DFT results

AcZn2 (space group Imma) by DFT (r2SCAN) → logarithmic average phonon frequency ω_log 7.4 meV, clean-limit London penetration depth (r2SCAN) 77 nm, r2SCAN superconducting coherence length in the clean limit 33 nm, r2SCAN superconducting gap anisotropy on the Fermi surface 25 %, r2SCAN-calculated λ × mean-squared phonon energy 99 meV²
(NF3)(CF4) (space group R3m) by the Bethe-Salpeter equation for an X-ray absorption spectrum (on r2SCAN's bands) → σ_abs at the first N K-edge XAS peak (BSE) 24.8 Mb
Sc3Zr2N5 (space group I4/mmm), spin-orbit: if heavy by DFT (r2SCAN) → r2SCAN resistivity of a square wire of width 8 nm at 300 K, including any spin-orbit correction 25.0 μΩ·cm
Hf3O (space group P-31m) by DFT (r2SCAN) → r2SCAN electron-phonon resistivity at 300 K in the lowest-resistivity direction 27.97 μΩ·cm, r2SCAN electrical resistivity anisotropy ratio (max/min) 3.33, Ziman resistivity ρe-ph at T = 77 K (r²SCAN) 8.62 μΩ·cm, phonon-limited temperature coefficient of resistivity α (r2SCAN, 300 K) 0.365 % per K, electron transport lifetime τtr at 300 K (Drude model, r2SCAN) 9.8 fs, plasma energy ħω_p (r2SCAN) 3.09 eV
Sc3Hf3Os4Ir2 (space group P4/mmm) by DFT (r2SCAN) → modulus of rigidity (G) 109 GPa, E-modulus 279 GPa
Sc4Zr3O12 (space group P-1) by hybrid DFT (HSE06) → HSE06 lattice thermal conductivity in the a direction at 300 K from the phonon BTE 3.24 W/m·K, κL along b at 300 K (BTE, HSE06) 3.52 W/m·K, lattice thermal conductivity along the c axis at 300 K (BTE, HSE06) 3.35 W/m·K, Λ at κ_cum/κL = 0.5 (HSE06 phonon BTE, 300 K) 39.4 nm, average isotopically pure lattice thermal conductivity at 300 K (BTE, HSE06) 3.45 W/m·K, Γ_4ph/Γ_total of heat-carrying modes (300 K, BTE, HSE06) 14.5 %
BeIBr (space group Pna21) by HSE06+D3 → total magnetic moment per atom 0.00 μB/atom
OsIr2ZnGa2Ge2 (space group Pnn2) by DFT (r2SCAN) → modulus of rigidity (G) 85 GPa, E-modulus 222 GPa
Zr3S4 (space group Cmmm) by DFT (r2SCAN) → imaginary part of the interband dielectric function averaged over 800–2500 nm 20.4, average 700–1350 nm optical absorption per particle volume for a small spherical nanoparticle in water 5.3 μm² per μm³, average 400–700 nm optical absorption per particle volume for a small spherical nanoparticle in water 40.3 μm² per μm³
MnNiAl4 (space group P1) by DFT (r2SCAN) → maximum local magnetic moment 2.57 Bohr magnetons, μ0M 0.00 T, absolute value of the spin polarization at EF 0.00 %, energy of the lowest non-ferromagnetic order relative to the ferromagnetic state -110.8 meV per magnetic atom
LiSc2Al5 (space group I4/mmm), spin-orbit: if heavy by phonons alone in r2SCAN, at 300 K → ρph(300 K) from r2SCAN with any SOC correction 12.56 μΩ·cm, electron mean free path λ at 300 K (r2SCAN, with any SOC correction) 13.4 nm
USiO4 (space group I41/amd) by r2SCAN+U → thermal-conductivity-weighted median phonon mean free path Λ50 at 600 K (Boltzmann transport, r2SCAN with Hubbard U) 35.5 nm, four-phonon contribution to the total scattering rate of heat-carrying phonons at 600 K (BTE, r2SCAN+U) 8.0 %
ZnGa4P4S (space group Imm2) by r2SCAN+rVV10 → volumetric mass density 4.16 g/cm3, decomposition energy ΔEd (compound minus competing phases) 26 meV per atom, atomisation energy per atom 3.69 eV atom⁻¹
Mg2Ga4Al (101) (space group I4/mmm) by DFT (r2SCAN) → E_vac − EF 4.29 eV
Ag2HgGeTeSe3 (space group Cm) by r2SCAN+rVV10 → bulk modulus B 38 GPa
Ta2O3F3 (space group Pmmn) by DFT (r2SCAN) → calculated band gap 0.00 eV
Be3N2 (space group P63/mmc) by r2SCAN+rVV10 → mean atomic volume 6.8 Å^3/atom; vs experiment: Be3N2 (Ia-3): volume 6.75 Å³/atom (diffraction)
Zn2TiSnN4 (space group Pmn21) by hybrid DFT (HSE06) → calculated band gap 3.13 eV
Sc6Zr2CN6 (space group Fm-3m) by DFT (r2SCAN) → total magnetic moment per atom 0.00 μB/atom
Li5Sc4NbRh4CdSn5 (space group I-4) by r2SCANh (remark: without LO-TO splitting) → highest phonon wavenumber at q = 0 (without LO–TO splitting) 420 cm^-1
ZrSnSi2Se6 (space group C2) by r2SCAN+rVV10 → total magnetic moment per atom 0.00 μB/atom
Ta4ReRu (space group Cmmm) by DFT (r2SCAN) → bulk modulus B 260 GPa
Gd2Ir3Zn (space group R-3m), (21-31) surface by DFT (r2SCAN) → specific surface energy 1.75 J/m²
CuCo2P2N5 (space group Cmc21) by r2SCAN+rVV10 → maximum local magnetic moment 2.23 Bohr magnetons, μ0M 0.00 T, energy of the lowest non-ferromagnetic order relative to the ferromagnetic state -99 meV per magnetic atom
ScTiB4 (space group P6/mmm) by DFT (r2SCAN) → volumetric mass density 4.07 g/cm3, decomposition energy ΔEd (compound minus competing phases) 2 meV per atom, atomisation energy per atom 6.59 eV atom⁻¹, Fermi-level density of states 0.24 per eV per atom
KCoO2 (space group P21/c) by r2SCAN+U+rVV10 → maximum local magnetic moment 2.70 Bohr magnetons, μ0M 0.00 T, energy of the lowest non-ferromagnetic order relative to the ferromagnetic state -183 meV per magnetic atom
W2IrAl2 (110) (space group I4/mmm) by DFT (r2SCAN) → E_vac − EF 5.03 eV
Pb3Lu2O6 (space group R-3c) by hybrid DFT (HSE06) → calculated band gap 3.57 eV
ordered SnTe0.5Se0.5 (space group P21), temperature: 600, bands: hse06, carriers: electrons, doping: 19 by AMSET without the carriers' screening of phonons (r2SCAN's bands fitted to HSE06's, with spin-orbit coupling) → 1/τ_POP (electrons, pure crystal, 600 K) 62.9 per ps, n-type Seebeck coefficient S (10¹⁹ cm⁻³, 600 K, AMSET) -337 uV/K
La2Zr2O5S2 (space group I4/mmm) by DFT (r2SCAN) → mean atomic volume 18.0 Å^3/atom
CdMn4S5 (space group I4/m) by DFT (r2SCAN) → E_form -0.99 eV atom⁻¹
FeCrF6 (space group R-3) by r2SCAN+U → bulk modulus B 36 GPa